Computed values

With DFT-PBEsol, we obtain for FeP (space group #62) (keeping the FeAs lattice) a calculated energy gap of 0.00 eV.
With DFT-PBEsol, we obtain for NiIrSi₂ (space group #31) a calculated energy gap of 0.00 eV.
With DFT-PBEsol, we obtain for stannite-type CdCu₂SiTe₄ (at p = 2 GPa) an average volume per atom of 26.4 Å³ per atom.
Calculations on Nb₂TiN₃ (space group #15) with DFT-r2SCAN yield a DOS near E_F (about ±0.4 eV) of 0.373 states/eV per atom and an energy relative to the C2/m ordering of 5.171 meV per atom.
With LAK, we obtain for L10 GaMn ((001) biaxial strain, ε = +1.5%) a calculated energy gap of 0.00 eV.
Calculations on SnMn₆GeC₂ (space group #123) (uniaxial strain ε = +2% along [001]) with DFT-PBE yield a mean transverse normal strain of -0.337 %.
Calculations on AlGa₂N₃ (space group #156) (+2.4% [0001] uniaxial strain, lateral dimensions fixed) with DFT-PBEsol yield a total (electronic + ionic) dielectric constant of 10.0.
With DFT (LDA), we obtain for ZrI₄ (space group #13) (uniaxial strain ε = +2.4% along [100]) a ΔE vs. the undeformed cell of 0.983 meV per atom and a stress along the uniaxial loading direction (positive for tension) of 0.328 GPa.
Calculations on GeSiCSn (space group #25) with SevenNet-0 (machine-learned potential) (remark: doubtful: it relaxed to a cell whose proportions differ from the given one's by over 8%) yield an average volume per atom of 17.9 Å³ per atom.
With DFT-PBE, we obtain for Zn₂AgMg (space group #225) a DOS near E_F (about ±0.2 eV) of 0.243 states/eV per atom and an average Fermi velocity of 12.88 10⁵ m/s.
Calculations on HgZn₅S₃Te₃ (space group #156) with DFT-r2SCAN yield a conduction-band effective mass of 0.13 m0.
Calculations on Zr2Co12P7 (space group P-6) with DFT-PBE yield an average volume per atom of 11.6 Å³ per atom.
Calculations on SnPt2S6 (space group P-31m) with GW (G₀W₀@PBE) yield a calculated energy gap of 1.60 eV.
Calculations on ZnNa₂SiO₄ (space group #20) with MACE-MPA-0+D3(BJ) (machine-learned potential) yield an average volume per atom of 12.9 Å³ per atom. When ZnNa2SiO4 (Pc) is measured, the volume is 12.51 Å³/atom (diffraction).
Calculations on SrTi2HfO6 (space group R32) with vdW-DF-cx yield a DOS near E_F (about ±0.2 eV) of 0.403 states/eV per atom, a DOS spin polarization near E_F of 47.62 % and a maximum atom-resolved spin moment of 0.635 μB.
Calculations on fluorite TiO₂ with PBE+U yield a reciprocal of the direction-averaged inverse hole effective mass of 0.603 m0. In the lab, TiO2 (anatase, I41/amd) shows a hole mass of 0.8 m_e (298 K).
Calculations on Zr₂GaLiO₆ (space group #123) with DFT-PBE yield an E_form of -2.15 eV atom⁻¹.
With DFT-PBE, we obtain for Pb2LaNbO6 (space group Pmm2) (-1% uniaxial strain along [001]) a calculated direct gap E_g,dir of 2.132 eV.
With PET-OMAD-S (machine-learned potential), we obtain for WMoO6 (space group P6/mmm) an average volume per atom of 15.0 Å³ per atom.
With DFT-PBE, we obtain for Ni₃PdGeSi₃ (space group #6) an E_form of -0.43 eV atom⁻¹.
Calculations on TaNbO5 (space group Pmc21) with HSE06@PBE yield a calculated energy gap of 4.55 eV.
Calculations on RbC8 (space group Fddd) (at 8 GPa) with DFT-PBE yield a calculated energy gap of 0.00 eV. Measurements on RbC8 (Fddd) at ambient pressure find a band gap of 0 eV (a metal, no gap).
Calculations on PbRuFe₂ (space group #225) with SevenNet-l3i5 (machine-learned potential) yield a lowest optical phonon frequency at Γ (imaginary shown as negative) of 27.39 cm⁻¹.
Calculations on shandite-type Tl₂Ni₃S₂ ((101̄0) biaxial strain, ε_∥ = +3%, ε_⊥ = 0) with DFT-PBEsol yield a mean nearest-neighbour (NN) spacing of 2.334 angstrom, a shortest Tl–neighbor distance in the first coordination shell of 2.730 angstrom and a distance from thallium to the furthest atom in its first coordination sphere of 2.845 angstrom.
Calculations on WVO₅ (space group #25) ((001) biaxial strain, ε_∥ = +4.5%, ε_⊥ = 0) with DFT-PBE yield a net magnetization of 0.10 Bohr magnetons per atom.
Calculations on Ti₂VHfO₈ (space group #35) with MS2 yield a maximum atom-resolved spin moment of 0.959 μB.
Calculations on Pd6GeSi2 (space group P-62m) (+2% biaxial strain in the (0001) plane) with MACE-MPA-0 (machine-learned potential) yield an average volume per atom of 14.8 Å³ per atom.
Calculations on MnCoCTe (space group #31) with DFT-r2SCAN (remark: doubtful: it includes the strain energy of another functional's geometry) yield an E_form of 0.24 eV atom⁻¹.
Calculations on SnSb₇ (space group #148) with PET-MAD-S 1.6 (machine-learned potential) (remark: without LO-TO splitting) yield an ω_max(Γ) of 127 cm⁻¹.
Calculations on YGaAl4N6 (space group Cm) (+1.5% biaxial strain in the (100) plane) with DFT-PBE (remark: doubtful) yield a reciprocal of the direction-averaged inverse hole effective mass of 1.717 m0.
Calculations on siderite (FeCO₃) (space group #167) ((112̄0) biaxial strain, ε = -2%) with SevenNet-0 (machine-learned potential) yield a ΔE vs. the undeformed cell of 3.692 meV per atom and an average in-plane stress (tensile positive) of -3.019 GPa.
With PET-OMat-S (machine-learned potential), we obtain for VTa₃O₁₀ (space group #6) (uniaxial strain ε = -2% along [010]) a ΔE vs. the undeformed cell of 3.930 meV per atom and a stress along the uniaxial loading direction (positive for tension) of -4.528 GPa.